First-principles data

Q: What does PET-OMat-S (machine-learned potential) give for TiHfTe$_4$ (space group P2/m, no. 10) (remark: doubtful: it includes the strain energy of another functional's geometry)?
A: The formation energy is -0.8 eV per atom.

Q: What does r2SCAN+D3(BJ) give for C$_7$H$_7$NO$_3$S (space group P$\bar{1}$, no. 2) (at 2 GPa)?
A: The theoretical smallest direct gap is 1.869 eV.

Task: estimate the r²SCAN result for Ga$_2$Ir$_4$Sr$_4$SiGe (space group I4mm, no. 107) (-1.2% uniaxial strain along [100]).
Answer: volume 23 Å³ per atom

Q: What does r²SCAN give for zinc blende BeTe (+2.4% uniaxial strain along [110], other dimensions held)?
A: The hole mass (harmonic mean over directions) is 0.294 m_e, the energy relative to the unstrained cell is 4.731 meV/atom and the uniaxial stress, positive in tension is 2.716 GPa.

Q: What does GGA-PBEsol give for Ta$_4$HfC$_3$N (space group Cm, no. 8) (+1% uniaxial strain along [100], other dimensions held)?
A: The density of states within about 0.2 eV of the Fermi level is 0.430 states/eV per atom, the energy relative to the unstrained cell is 1.763 meV/atom and the uniaxial stress, positive in tension is 4.726 GPa.

Experiment gives GaCo2Fe (Fm-3m) a volume of 11.80 Å³/atom (diffraction).
Task: estimate the BEEF-vdW result for L21 GaCo$_2$Fe.
Answer: volume 12 Å³ per atom

Measurements on unstrained RbCl (rocksalt, Fm-3m) find a band gap of 8.2 eV (80 K, direct, Γ15(3/2)-Γ1 interband threshold, optical absorption).
Q: What does GW (G₀W₀@PBE) give for RbCl (space group Fm$\bar{3}$m, no. 225) (on the lattice of KCl)?
A: The theoretical smallest direct gap is 8.227 eV.

Q: What does HSE give for orthorhombic SnTi$_3$?
A: The volume is 18 Å³ per atom.